Relaxed structures from a DFT study of Sc on W's site in WSe2 (P63/mmc)

They can include metastable forms and reference structures, such as a clean host or a free molecule. Learned potentials proposed many of the starting structures, and made any amorphous part.

A periodic cell (ScSe76W37, charge -3), relaxed in r2SCAN+rVV10:
114
Lattice="-11.5501 -8.5737 0 -13.2001 5.7158 0 -6.6001 0 -13.1509" pbc="T T T"
Se -16.425 -7.667 -11.555
Se -18.152 -4.675 -11.555
Se -8.328 0.907 -11.554
Se -24.736 -4.771 -11.526
Se -21.436 -4.772 -11.512
Se -14.868 -4.775 -11.511
Se -26.369 -1.922 -11.536
Se -23.086 -1.909 -11.527
Se -19.805 -1.871 -11.535
Se -16.502 -1.874 -11.536
Se -13.217 -1.918 -11.526
Se -9.932 -1.927 -11.534
Se -24.763 0.939 -11.527
Se -11.58 0.936 -11.535
Se -21.458 0.967 -11.527
Se -18.154 0.969 -11.526
Se -14.852 0.951 -11.532
Se -19.803 3.827 -11.512
Se -16.475 3.793 -11.535
Sc -18.152 -6.67 -9.863
W -14.792 -6.693 -9.863
W -26.383 -3.822 -9.863
W -23.089 -3.815 -9.863
W -19.813 -3.751 -9.863
W -13.211 -3.822 -9.863
W -16.493 -3.749 -9.863
W -24.737 -0.969 -9.863
W -11.572 -0.965 -9.863
W -8.3 -0.995 -9.863
W -21.447 -0.933 -9.863
W -18.152 -0.931 -9.863
W -14.859 -0.942 -9.863
W -23.123 1.897 -9.863
W -19.807 1.917 -9.863
W -16.489 1.903 -9.863
W -13.21 1.893 -9.863
W -9.96 1.884 -9.863
W -18.106 4.723 -9.863
Se -16.425 -7.666 -8.172
Se -21.436 -4.772 -8.215
Se -14.869 -4.775 -8.216
Se -11.563 -4.778 -8.2
Se -18.153 -4.676 -8.171
Se -26.369 -1.922 -8.191
Se -23.086 -1.909 -8.2
Se -19.805 -1.871 -8.192
Se -16.502 -1.874 -8.19
Se -13.217 -1.918 -8.2
Se -9.932 -1.927 -8.192
Se -11.579 0.936 -8.191
Se -8.328 0.907 -8.172
Se -21.458 0.967 -8.2
Se -18.154 0.969 -8.2
Se -14.852 0.951 -8.194
Se -19.803 3.827 -8.215
Se -16.475 3.793 -8.191
Se -13.186 3.803 -8.2
Se -18.149 -6.668 -4.962
Se -14.848 -6.668 -4.955
Se -23.1 -3.808 -4.952
Se -19.802 -3.81 -4.956
Se -16.499 -3.811 -4.957
Se -13.199 -3.812 -4.952
Se -9.901 -3.812 -4.95
Se -21.452 -0.953 -4.95
Se -18.151 -0.953 -4.954
Se -14.849 -0.954 -4.952
Se -11.55 -0.954 -4.953
Se -8.249 -0.954 -4.957
Se -4.949 -0.952 -4.956
Se -19.8 1.905 -4.954
Se -16.5 1.906 -4.952
Se -13.2 1.907 -4.952
Se -9.9 1.907 -4.956
Se -14.85 4.766 -4.951
Se -11.549 -6.668 -4.947
W -13.2 -7.62 -3.284
W -21.451 -4.762 -3.287
W -18.15 -4.763 -3.294
W -14.85 -4.763 -3.288
W -11.55 -4.763 -3.282
W -8.249 -4.763 -3.287
W -23.1 -1.905 -3.282
W -19.801 -1.905 -3.288
W -16.5 -1.907 -3.289
W -13.199 -1.907 -3.286
W -9.898 -1.906 -3.288
W -6.599 -1.905 -3.289
W -18.15 0.953 -3.288
W -14.849 0.953 -3.288
W -11.549 0.953 -3.289
W -8.249 0.953 -3.294
W -4.949 0.954 -3.292
W -16.5 3.812 -3.288
W -13.199 3.812 -3.287
Se -14.852 -6.668 -1.621
Se -11.55 -6.668 -1.614
Se -23.101 -3.811 -1.618
Se -19.799 -3.812 -1.624
Se -16.502 -3.812 -1.624
Se -13.201 -3.811 -1.619
Se -9.899 -3.81 -1.619
Se -6.6 -3.81 -1.622
Se -21.449 -0.952 -1.619
Se -18.15 -0.954 -1.624
Se -14.851 -0.953 -1.624
Se -11.549 -0.952 -1.623
Se -8.249 -0.951 -1.626
Se -4.95 -0.95 -1.624
Se -16.5 1.906 -1.623
Se -13.199 1.905 -1.622
Se -9.898 1.905 -1.626
Se -6.6 1.906 -1.629
Se -14.85 4.764 -1.62

A periodic cell (ScSe36W17, charge +1, net moment 2 μB), relaxed in HSE06:
54
Lattice="9.9001 0 0 4.95 8.5737 0 0 0 13.1509" pbc="T T T"
Se 1.736 0.898 1.618
Se 4.955 0.937 1.604
Se 8.18 0.911 1.62
Se 9.895 3.916 1.617
Se 8.276 6.686 1.59
Se 11.536 6.684 1.601
Se 3.285 3.803 1.655
Se 6.619 3.807 1.655
Se 4.955 6.687 1.654
W 3.356 1.86 3.286
W 6.536 1.866 3.285
Sc 9.899 1.904 3.285
W 4.947 4.761 3.285
W 11.538 4.838 3.284
W 8.249 4.854 3.285
W 6.675 7.573 3.284
W 9.901 7.622 3.285
W 13.133 7.582 3.284
Se 8.179 0.913 4.95
Se 3.284 3.805 4.914
Se 6.619 3.808 4.915
Se 4.954 6.688 4.915
Se 1.733 0.899 4.952
Se 4.954 0.937 4.966
Se 9.895 3.919 4.951
Se 8.275 6.687 4.979
Se 11.536 6.685 4.968
Se 3.3 1.902 8.21
Se 6.6 1.902 8.21
Se 9.9 1.903 8.209
Se 4.949 4.761 8.211
Se 8.25 4.761 8.21
Se 11.549 4.76 8.208
Se 6.6 7.621 8.212
Se 9.9 7.621 8.212
Se 13.2 7.62 8.21
W 1.655 0.958 9.861
W 4.954 0.958 9.861
W 8.255 0.957 9.859
W 3.303 3.814 9.859
W 6.605 3.814 9.86
W 9.905 3.815 9.858
W 4.955 6.674 9.859
W 8.254 6.672 9.859
W 11.556 6.672 9.858
Se 3.297 1.906 11.51
Se 6.6 1.905 11.509
Se 9.899 1.906 11.51
Se 4.948 4.763 11.508
Se 8.25 4.763 11.507
Se 11.547 4.764 11.508
Se 6.598 7.622 11.508
Se 9.9 7.621 11.506
Se 13.198 7.622 11.508

A periodic cell (ScSe36W17, net moment 1 μB), relaxed in HSE06:
54
Lattice="9.9001 0 0 4.95 8.5737 0 0 0 13.1509" pbc="T T T"
Se 1.753 0.89 1.622
Se 4.971 0.94 1.61
Se 8.192 0.912 1.624
Se 6.621 3.814 1.648
Se 9.905 3.913 1.622
Se 8.291 6.678 1.585
Se 11.545 6.684 1.606
Se 3.293 3.803 1.658
Se 4.966 6.689 1.656
W 3.374 1.863 3.286
W 6.555 1.887 3.286
Sc 9.912 1.899 3.288
W 4.957 4.761 3.286
W 8.242 4.845 3.287
W 11.545 4.839 3.286
W 6.697 7.552 3.285
W 9.904 7.615 3.286
W 13.149 7.587 3.286
Se 8.192 0.91 4.95
Se 3.293 3.802 4.914
Se 6.621 3.813 4.924
Se 4.967 6.688 4.916
Se 1.754 0.889 4.95
Se 4.971 0.938 4.962
Se 9.905 3.913 4.951
Se 8.291 6.677 4.987
Se 11.546 6.683 4.966
Se 3.299 1.905 8.209
Se 6.599 1.905 8.209
Se 9.9 1.905 8.207
Se 4.948 4.763 8.209
Se 8.249 4.762 8.21
Se 11.549 4.762 8.208
Se 6.599 7.621 8.21
Se 9.9 7.622 8.211
Se 13.199 7.621 8.209
W 1.655 0.958 9.859
W 4.955 0.96 9.859
W 8.256 0.958 9.859
W 3.304 3.815 9.859
W 6.604 3.816 9.859
W 9.905 3.815 9.859
W 4.954 6.673 9.859
W 8.254 6.673 9.859
W 11.556 6.673 9.859
Se 3.298 1.905 11.51
Se 6.6 1.905 11.509
Se 9.899 1.905 11.511
Se 4.948 4.763 11.509
Se 8.249 4.762 11.508
Se 11.549 4.763 11.509
Se 6.598 7.621 11.509
Se 9.9 7.621 11.507
Se 13.199 7.622 11.509

A periodic cell (ScSe36W17, charge -1), relaxed in HSE06 with forces of up to 0.14 eV/Å left:
54
Lattice="9.9001 0 0 4.95 8.5737 0 0 0 13.1509" pbc="T T T"
Se 1.734 0.901 1.614
Se 4.969 0.942 1.601
Se 8.192 0.922 1.613
Se 6.602 3.817 1.644
Se 9.899 3.908 1.612
Se 8.273 6.675 1.599
Se 11.542 6.695 1.602
Se 3.269 3.797 1.664
Se 4.955 6.682 1.651
W 3.367 1.847 3.284
W 6.555 1.896 3.284
Sc 9.897 1.904 3.285
W 4.938 4.76 3.284
W 8.225 4.823 3.285
W 11.524 4.852 3.284
W 6.662 7.565 3.284
W 9.901 7.623 3.284
W 13.155 7.594 3.284
Se 3.269 3.797 4.904
Se 6.602 3.817 4.925
Se 4.955 6.681 4.918
Se 1.735 0.9 4.954
Se 4.969 0.94 4.967
Se 8.193 0.92 4.956
Se 9.899 3.907 4.957
Se 8.273 6.675 4.969
Se 11.543 6.694 4.966
Se 3.299 1.904 8.207
Se 6.6 1.905 8.207
Se 9.9 1.905 8.205
Se 4.948 4.763 8.207
Se 8.249 4.761 8.207
Se 11.549 4.762 8.206
Se 6.599 7.621 8.208
Se 9.9 7.622 8.21
Se 13.2 7.622 8.206
W 1.654 0.957 9.86
W 4.954 0.959 9.86
W 8.256 0.958 9.86
W 3.304 3.814 9.859
W 6.603 3.814 9.86
W 9.905 3.814 9.86
W 4.953 6.672 9.859
W 8.253 6.672 9.86
W 11.556 6.671 9.859
Se 3.299 1.904 11.514
Se 6.601 1.905 11.513
Se 9.9 1.905 11.514
Se 4.948 4.762 11.513
Se 8.25 4.762 11.511
Se 11.549 4.763 11.513
Se 6.599 7.621 11.512
Se 9.901 7.62 11.51
Se 13.2 7.622 11.512

A periodic cell (ScSe36W17, charge -2, net moment 1 μB), relaxed in HSE06 with forces of up to 0.10 eV/Å left:
54
Lattice="9.9001 0 0 4.95 8.5737 0 0 0 13.1509" pbc="T T T"
Se 1.734 0.909 1.617
Se 4.957 0.949 1.621
Se 8.187 0.911 1.621
Se 3.314 3.814 1.645
Se 6.626 3.814 1.649
Se 9.91 3.894 1.615
Se 8.282 6.677 1.615
Se 11.551 6.667 1.62
Se 4.97 6.686 1.654
W 3.348 1.899 3.287
W 6.556 1.891 3.287
Sc 9.909 1.903 3.288
W 4.965 4.766 3.287
W 8.254 4.821 3.287
W 11.572 4.796 3.287
W 6.669 7.583 3.287
W 9.907 7.616 3.287
W 13.162 7.579 3.287
Se 3.314 3.814 4.929
Se 6.626 3.813 4.924
Se 4.97 6.686 4.92
Se 1.736 0.908 4.957
Se 4.957 0.947 4.953
Se 8.187 0.909 4.953
Se 9.91 3.894 4.96
Se 8.283 6.677 4.958
Se 11.552 6.666 4.953
Se 3.299 1.906 8.204
Se 6.6 1.905 8.204
Se 9.899 1.906 8.203
Se 4.949 4.764 8.204
Se 8.25 4.763 8.204
Se 11.549 4.762 8.204
Se 6.599 7.621 8.205
Se 9.9 7.623 8.206
Se 13.199 7.622 8.204
W 1.654 0.957 9.858
W 4.954 0.959 9.859
W 8.255 0.957 9.858
W 3.304 3.815 9.858
W 6.604 3.815 9.859
W 9.904 3.815 9.858
W 4.954 6.673 9.858
W 8.253 6.672 9.858
W 11.556 6.671 9.858
Se 3.298 1.905 11.513
Se 6.601 1.904 11.513
Se 9.9 1.905 11.514
Se 4.95 4.763 11.512
Se 8.249 4.762 11.512
Se 11.55 4.762 11.512
Se 6.599 7.621 11.512
Se 9.901 7.621 11.51
Se 13.2 7.621 11.512

A periodic cell (ScSe36W17, charge -3), relaxed in HSE06:
54
Lattice="9.9001 0 0 4.95 8.5737 0 0 0 13.1509" pbc="T T T"
Se 1.726 0.925 1.604
Se 8.201 0.926 1.604
Se 4.969 0.954 1.61
Se 6.618 3.82 1.648
Se 9.913 3.892 1.604
Se 4.966 6.68 1.649
Se 8.271 6.683 1.639
Se 11.559 6.688 1.616
Se 3.303 3.813 1.656
W 3.357 1.881 3.287
W 6.559 1.898 3.286
Sc 9.902 1.902 3.287
W 4.96 4.768 3.287
W 8.258 4.799 3.286
W 11.555 4.819 3.286
W 6.635 7.606 3.288
W 9.918 7.634 3.287
W 13.178 7.589 3.288
Se 3.303 3.813 4.918
Se 6.618 3.82 4.923
Se 4.966 6.679 4.926
Se 8.272 6.682 4.935
Se 1.727 0.924 4.97
Se 8.202 0.925 4.97
Se 4.969 0.953 4.964
Se 9.914 3.89 4.969
Se 11.559 6.686 4.958
Se 3.312 1.912 8.206
Se 6.614 1.912 8.207
Se 9.913 1.914 8.205
Se 4.962 4.771 8.205
Se 8.262 4.77 8.207
Se 11.562 4.77 8.206
Se 6.611 7.628 8.207
Se 9.912 7.629 8.209
Se 13.213 7.63 8.206
W 1.667 0.964 9.862
W 4.967 0.967 9.864
W 8.268 0.965 9.863
W 3.317 3.822 9.863
W 6.615 3.822 9.863
W 9.917 3.822 9.864
W 4.966 6.678 9.863
W 8.265 6.679 9.863
W 11.569 6.679 9.862
Se 3.312 1.912 11.52
Se 6.615 1.911 11.52
Se 9.913 1.912 11.521
Se 4.963 4.769 11.52
Se 8.261 4.769 11.518
Se 11.563 4.77 11.519
Se 6.612 7.628 11.518
Se 9.913 7.627 11.516
Se 13.213 7.629 11.519

A periodic cell (ScSe36W17, charge -1), relaxed in HSE06 with forces of up to 0.15 eV/Å left:
54
Lattice="9.9001 0 0 4.95 8.5737 0 0 0 13.1509" pbc="T T T"
Se 1.729 0.903 1.627
Se 8.165 0.906 1.62
Se 4.946 0.95 1.625
Se 3.302 3.816 1.641
Se 6.617 3.816 1.645
Se 9.897 3.905 1.626
Se 4.958 6.693 1.649
Se 8.274 6.678 1.605
Se 11.537 6.668 1.619
W 3.331 1.899 3.283
W 6.548 1.896 3.284
Sc 9.884 1.899 3.283
W 4.955 4.77 3.284
W 8.247 4.832 3.284
W 11.557 4.798 3.284
W 6.668 7.583 3.282
W 9.894 7.614 3.284
W 13.151 7.58 3.283
Se 1.729 0.902 4.938
Se 4.946 0.948 4.943
Se 8.167 0.904 4.946
Se 3.303 3.815 4.927
Se 6.617 3.815 4.923
Se 9.897 3.902 4.943
Se 4.96 6.693 4.917
Se 11.539 6.667 4.949
Se 8.273 6.679 4.962
Se 3.299 1.904 8.207
Se 6.6 1.904 8.207
Se 9.9 1.904 8.207
Se 4.95 4.763 8.209
Se 8.25 4.762 8.207
Se 11.549 4.761 8.206
Se 6.6 7.622 8.208
Se 9.901 7.622 8.209
Se 13.199 7.621 8.207
W 1.654 0.957 9.861
W 4.954 0.959 9.861
W 8.254 0.957 9.86
W 3.304 3.814 9.86
W 6.605 3.814 9.861
W 9.905 3.814 9.86
W 4.954 6.673 9.86
W 8.254 6.672 9.86
W 11.556 6.671 9.86
Se 3.299 1.904 11.515
Se 6.6 1.904 11.514
Se 9.899 1.905 11.514
Se 4.949 4.763 11.512
Se 8.251 4.762 11.512
Se 11.549 4.763 11.514
Se 6.599 7.622 11.514
Se 9.902 7.621 11.511
Se 13.199 7.622 11.514

A periodic cell (ScSe36W17, net moment 3 μB), relaxed in HSE06:
54
Lattice="9.9001 0 0 4.95 8.5737 0 0 0 13.1509" pbc="T T T"
Se 1.729 0.906 1.609
Se 4.958 0.936 1.598
Se 8.187 0.918 1.614
Se 9.899 3.91 1.608
Se 8.272 6.684 1.6
Se 11.537 6.688 1.598
Se 3.283 3.803 1.657
Se 6.614 3.808 1.653
Se 4.953 6.683 1.653
W 3.363 1.858 3.284
W 6.536 1.869 3.285
Sc 9.901 1.906 3.284
W 4.945 4.76 3.284
W 8.249 4.839 3.284
W 11.54 4.843 3.284
W 6.664 7.582 3.284
W 9.904 7.625 3.284
W 13.136 7.583 3.284
Se 3.283 3.803 4.912
Se 6.614 3.808 4.916
Se 4.953 6.682 4.916
Se 1.73 0.905 4.96
Se 4.958 0.935 4.971
Se 8.187 0.917 4.954
Se 9.899 3.909 4.961
Se 8.272 6.684 4.969
Se 11.538 6.688 4.971
Se 3.299 1.905 8.209
Se 6.6 1.905 8.209
Se 9.9 1.905 8.207
Se 4.949 4.762 8.208
Se 8.249 4.762 8.209
Se 11.549 4.762 8.209
Se 6.599 7.62 8.21
Se 9.899 7.621 8.211
Se 13.2 7.621 8.209
W 1.654 0.957 9.86
W 4.954 0.959 9.86
W 8.255 0.957 9.86
W 3.304 3.814 9.86
W 6.604 3.815 9.859
W 9.904 3.814 9.86
W 4.954 6.672 9.86
W 8.253 6.672 9.86
W 11.556 6.672 9.859
Se 3.298 1.905 11.511
Se 6.601 1.905 11.51
Se 9.9 1.905 11.512
Se 4.949 4.762 11.511
Se 8.249 4.762 11.51
Se 11.549 4.763 11.51
Se 6.599 7.621 11.51
Se 9.9 7.62 11.508
Se 13.199 7.621 11.51

A periodic cell (ScSe36W17, charge +1, net moment 2 μB), relaxed in DD-RSH-CAM:
54
Lattice="9.9001 0 0 4.95 8.5737 0 0 0 13.1509" pbc="T T T"
Se 1.736 0.897 1.612
Se 4.955 0.939 1.602
Se 8.18 0.911 1.613
Se 6.619 3.807 1.649
Se 9.895 3.916 1.611
Se 4.955 6.686 1.647
Se 8.275 6.686 1.587
Se 11.537 6.684 1.598
Se 3.286 3.803 1.65
W 3.354 1.862 3.286
W 6.539 1.87 3.286
Sc 9.899 1.904 3.285
W 4.948 4.761 3.285
W 11.538 4.835 3.284
W 8.246 4.852 3.285
W 6.672 7.572 3.284
W 9.9 7.622 3.285
W 13.138 7.583 3.284
Se 3.285 3.806 4.919
Se 6.619 3.809 4.921
Se 4.954 6.687 4.921
Se 1.733 0.899 4.958
Se 4.954 0.939 4.969
Se 8.18 0.913 4.956
Se 9.895 3.92 4.957
Se 8.275 6.687 4.982
Se 11.538 6.685 4.97
Se 3.299 1.901 8.207
Se 6.599 1.902 8.207
Se 9.9 1.902 8.205
Se 4.949 4.76 8.207
Se 8.25 4.76 8.206
Se 11.549 4.76 8.204
Se 6.6 7.62 8.208
Se 9.9 7.621 8.209
Se 13.2 7.62 8.206
W 1.655 0.958 9.861
W 4.954 0.959 9.861
W 8.255 0.958 9.859
W 3.303 3.814 9.859
W 6.605 3.814 9.859
W 9.905 3.815 9.857
W 4.955 6.674 9.859
W 8.254 6.672 9.859
W 11.556 6.672 9.858
Se 3.297 1.906 11.514
Se 6.599 1.905 11.513
Se 9.898 1.906 11.514
Se 4.948 4.763 11.511
Se 8.25 4.763 11.511
Se 11.547 4.764 11.512
Se 6.598 7.622 11.512
Se 9.9 7.621 11.51
Se 13.197 7.622 11.512

A periodic cell (ScSe36W17, net moment 1 μB), relaxed in DD-RSH-CAM:
54
Lattice="9.9001 0 0 4.95 8.5737 0 0 0 13.1509" pbc="T T T"
Se 1.753 0.889 1.617
Se 4.971 0.941 1.609
Se 8.193 0.912 1.617
Se 6.62 3.815 1.643
Se 9.904 3.914 1.617
Se 8.291 6.677 1.581
Se 11.547 6.684 1.604
Se 3.293 3.803 1.654
Se 4.967 6.689 1.651
W 3.372 1.864 3.286
W 6.558 1.89 3.286
Sc 9.911 1.899 3.288
W 4.956 4.762 3.286
W 8.24 4.843 3.287
W 11.544 4.836 3.286
W 6.697 7.551 3.285
W 9.904 7.614 3.286
W 13.152 7.588 3.286
Se 3.293 3.803 4.919
Se 6.62 3.814 4.93
Se 4.968 6.689 4.92
Se 1.754 0.888 4.955
Se 4.972 0.94 4.964
Se 8.193 0.91 4.956
Se 9.905 3.914 4.957
Se 8.291 6.676 4.991
Se 11.547 6.683 4.968
Se 3.299 1.904 8.205
Se 6.599 1.905 8.205
Se 9.899 1.904 8.203
Se 4.947 4.762 8.205
Se 8.249 4.761 8.206
Se 11.549 4.762 8.204
Se 6.599 7.621 8.206
Se 9.9 7.622 8.207
Se 13.199 7.621 8.205
W 1.655 0.958 9.859
W 4.955 0.96 9.859
W 8.256 0.958 9.859
W 3.304 3.815 9.859
W 6.604 3.816 9.859
W 9.905 3.815 9.858
W 4.954 6.673 9.859
W 8.254 6.673 9.859
W 11.556 6.673 9.859
Se 3.298 1.905 11.514
Se 6.599 1.905 11.513
Se 9.899 1.905 11.515
Se 4.947 4.763 11.513
Se 8.249 4.762 11.511
Se 11.548 4.763 11.513
Se 6.598 7.621 11.513
Se 9.9 7.621 11.511
Se 13.199 7.622 11.513

A periodic cell (ScSe36W17, charge -1), relaxed in DD-RSH-CAM:
54
Lattice="9.9001 0 0 4.95 8.5737 0 0 0 13.1509" pbc="T T T"
Se 1.738 0.902 1.609
Se 4.971 0.94 1.597
Se 8.189 0.92 1.61
Se 6.603 3.815 1.641
Se 9.9 3.913 1.605
Se 4.953 6.681 1.648
Se 8.272 6.676 1.594
Se 11.541 6.696 1.599
Se 3.271 3.798 1.662
W 3.373 1.842 3.284
W 6.554 1.895 3.284
Sc 9.895 1.908 3.285
W 4.941 4.759 3.284
W 8.221 4.826 3.284
W 11.525 4.857 3.284
W 6.663 7.563 3.284
W 9.899 7.622 3.284
W 13.154 7.592 3.284
Se 3.271 3.798 4.906
Se 6.603 3.815 4.928
Se 4.954 6.68 4.921
Se 1.738 0.902 4.958
Se 4.971 0.939 4.972
Se 8.19 0.918 4.958
Se 9.9 3.912 4.964
Se 8.272 6.675 4.974
Se 11.542 6.695 4.97
Se 3.299 1.904 8.203
Se 6.6 1.905 8.204
Se 9.9 1.905 8.202
Se 4.947 4.762 8.203
Se 8.249 4.761 8.204
Se 11.549 4.762 8.203
Se 6.598 7.62 8.205
Se 9.9 7.622 8.206
Se 13.2 7.622 8.203
W 1.654 0.957 9.86
W 4.954 0.959 9.86
W 8.256 0.958 9.86
W 3.304 3.814 9.86
W 6.603 3.815 9.86
W 9.905 3.814 9.86
W 4.954 6.672 9.859
W 8.253 6.672 9.86
W 11.556 6.672 9.859
Se 3.298 1.904 11.517
Se 6.601 1.905 11.516
Se 9.9 1.904 11.517
Se 4.948 4.762 11.516
Se 8.249 4.761 11.515
Se 11.549 4.762 11.516
Se 6.598 7.62 11.515
Se 9.9 7.62 11.513
Se 13.2 7.621 11.515

A periodic cell (ScSe36W17, charge -2, net moment 1 μB), relaxed in DD-RSH-CAM:
54
Lattice="9.9001 0 0 4.95 8.5737 0 0 0 13.1509" pbc="T T T"
Se 1.734 0.909 1.611
Se 4.958 0.949 1.617
Se 8.188 0.911 1.614
Se 3.313 3.814 1.642
Se 6.627 3.813 1.646
Se 9.91 3.895 1.611
Se 4.97 6.686 1.65
Se 8.282 6.678 1.613
Se 11.552 6.668 1.617
W 3.348 1.897 3.287
W 6.556 1.89 3.287
Sc 9.908 1.901 3.288
W 4.965 4.766 3.287
W 8.256 4.82 3.287
W 11.57 4.797 3.287
W 6.667 7.584 3.287
W 9.907 7.616 3.287
W 13.164 7.58 3.287
Se 3.314 3.814 4.932
Se 6.627 3.813 4.927
Se 4.97 6.685 4.924
Se 1.736 0.908 4.963
Se 4.958 0.947 4.957
Se 8.188 0.909 4.96
Se 9.91 3.894 4.965
Se 8.282 6.677 4.961
Se 11.553 6.668 4.957
Se 3.299 1.905 8.2
Se 6.6 1.905 8.2
Se 9.899 1.905 8.199
Se 4.949 4.763 8.2
Se 8.249 4.762 8.2
Se 11.549 4.762 8.2
Se 6.598 7.621 8.201
Se 9.9 7.623 8.202
Se 13.199 7.622 8.2
W 1.654 0.958 9.858
W 4.954 0.96 9.859
W 8.255 0.957 9.858
W 3.304 3.815 9.858
W 6.604 3.815 9.859
W 9.904 3.815 9.858
W 4.954 6.673 9.858
W 8.253 6.672 9.858
W 11.556 6.672 9.858
Se 3.298 1.905 11.517
Se 6.6 1.904 11.517
Se 9.899 1.905 11.518
Se 4.949 4.763 11.517
Se 8.249 4.762 11.516
Se 11.549 4.762 11.516
Se 6.599 7.621 11.516
Se 9.9 7.621 11.514
Se 13.199 7.621 11.516

A periodic cell (ScSe36W17, charge -3), relaxed in DD-RSH-CAM:
54
Lattice="9.9001 0 0 4.95 8.5737 0 0 0 13.1509" pbc="T T T"
Se 1.726 0.925 1.599
Se 8.202 0.927 1.599
Se 4.97 0.954 1.605
Se 6.619 3.82 1.645
Se 9.914 3.893 1.599
Se 4.966 6.681 1.647
Se 8.271 6.683 1.635
Se 11.559 6.688 1.611
Se 3.302 3.813 1.653
W 3.358 1.878 3.287
W 6.558 1.896 3.286
Sc 9.902 1.903 3.287
W 4.96 4.768 3.287
W 8.26 4.801 3.286
W 11.553 4.821 3.286
W 6.636 7.606 3.288
W 9.918 7.633 3.287
W 13.176 7.589 3.288
Se 3.302 3.813 4.92
Se 6.62 3.82 4.926
Se 4.966 6.68 4.929
Se 8.272 6.682 4.939
Se 1.727 0.924 4.974
Se 8.202 0.925 4.975
Se 4.97 0.953 4.968
Se 9.914 3.891 4.974
Se 11.559 6.687 4.963
Se 3.312 1.912 8.202
Se 6.613 1.912 8.203
Se 9.912 1.914 8.201
Se 4.962 4.771 8.2
Se 8.262 4.769 8.203
Se 11.562 4.77 8.202
Se 6.61 7.628 8.203
Se 9.912 7.629 8.205
Se 13.213 7.63 8.201
W 1.667 0.964 9.862
W 4.967 0.967 9.864
W 8.268 0.965 9.863
W 3.317 3.822 9.863
W 6.615 3.821 9.863
W 9.917 3.823 9.864
W 4.966 6.678 9.863
W 8.265 6.679 9.863
W 11.569 6.679 9.862
Se 3.311 1.911 11.524
Se 6.615 1.911 11.524
Se 9.913 1.912 11.524
Se 4.963 4.769 11.525
Se 8.261 4.769 11.522
Se 11.563 4.77 11.523
Se 6.611 7.628 11.522
Se 9.913 7.627 11.52
Se 13.213 7.629 11.523

A periodic cell (ScSe36W17, charge -1), relaxed in DD-RSH-CAM:
54
Lattice="9.9001 0 0 4.95 8.5737 0 0 0 13.1509" pbc="T T T"
Se 1.732 0.901 1.621
Se 8.162 0.903 1.618
Se 4.943 0.951 1.622
Se 3.306 3.819 1.634
Se 6.62 3.815 1.641
Se 9.895 3.908 1.623
Se 4.959 6.694 1.645
Se 8.276 6.68 1.599
Se 11.536 6.665 1.616
W 3.331 1.906 3.283
W 6.544 1.894 3.284
Sc 9.889 1.898 3.284
W 4.957 4.771 3.284
W 8.243 4.838 3.285
W 11.563 4.795 3.284
W 6.67 7.576 3.283
W 9.893 7.614 3.284
W 13.149 7.576 3.283
Se 1.732 0.899 4.944
Se 4.942 0.949 4.946
Se 8.163 0.902 4.949
Se 3.307 3.818 4.934
Se 6.619 3.814 4.927
Se 9.896 3.907 4.947
Se 4.96 6.694 4.922
Se 8.275 6.681 4.969
Se 11.538 6.665 4.952
Se 3.299 1.904 8.204
Se 6.599 1.904 8.203
Se 9.899 1.904 8.203
Se 4.949 4.763 8.204
Se 8.249 4.762 8.204
Se 11.549 4.761 8.203
Se 6.599 7.621 8.205
Se 9.901 7.622 8.206
Se 13.199 7.621 8.203
W 1.654 0.957 9.861
W 4.954 0.959 9.86
W 8.254 0.957 9.86
W 3.304 3.814 9.86
W 6.604 3.814 9.861
W 9.905 3.814 9.86
W 4.954 6.673 9.86
W 8.254 6.672 9.86
W 11.556 6.671 9.86
Se 3.298 1.904 11.518
Se 6.599 1.904 11.517
Se 9.899 1.905 11.518
Se 4.949 4.763 11.516
Se 8.25 4.762 11.515
Se 11.549 4.762 11.516
Se 6.599 7.621 11.516
Se 9.901 7.621 11.515
Se 13.199 7.621 11.517

A periodic cell (ScSe36W17, net moment 3 μB), relaxed in DD-RSH-CAM:
54
Lattice="9.9001 0 0 4.95 8.5737 0 0 0 13.1509" pbc="T T T"
Se 1.729 0.906 1.603
Se 4.958 0.938 1.596
Se 8.188 0.918 1.608
Se 6.613 3.809 1.648
Se 9.898 3.91 1.602
Se 4.953 6.683 1.648
Se 8.272 6.684 1.597
Se 11.538 6.688 1.595
Se 3.284 3.804 1.653
W 3.36 1.859 3.284
W 6.538 1.871 3.285
Sc 9.901 1.907 3.284
W 4.945 4.759 3.284
W 8.249 4.837 3.285
W 11.539 4.84 3.284
W 6.662 7.583 3.284
W 9.904 7.625 3.284
W 13.139 7.585 3.284
Se 3.284 3.804 4.916
Se 6.614 3.809 4.921
Se 4.953 6.682 4.921
Se 1.73 0.905 4.966
Se 4.958 0.936 4.973
Se 8.188 0.917 4.961
Se 9.899 3.909 4.967
Se 8.272 6.684 4.972
Se 11.539 6.688 4.973
Se 3.299 1.904 8.205
Se 6.599 1.904 8.205
Se 9.899 1.904 8.203
Se 4.949 4.762 8.204
Se 8.249 4.762 8.205
Se 11.549 4.761 8.204
Se 6.598 7.62 8.206
Se 9.899 7.621 8.208
Se 13.2 7.621 8.205
W 1.654 0.957 9.86
W 4.954 0.959 9.86
W 8.255 0.958 9.86
W 3.304 3.815 9.86
W 6.604 3.815 9.859
W 9.904 3.814 9.859
W 4.954 6.672 9.86
W 8.253 6.672 9.86
W 11.556 6.672 9.859
Se 3.298 1.905 11.515
Se 6.6 1.905 11.514
Se 9.899 1.905 11.516
Se 4.948 4.762 11.515
Se 8.249 4.762 11.514
Se 11.549 4.763 11.514
Se 6.599 7.621 11.514
Se 9.899 7.62 11.512
Se 13.199 7.621 11.514
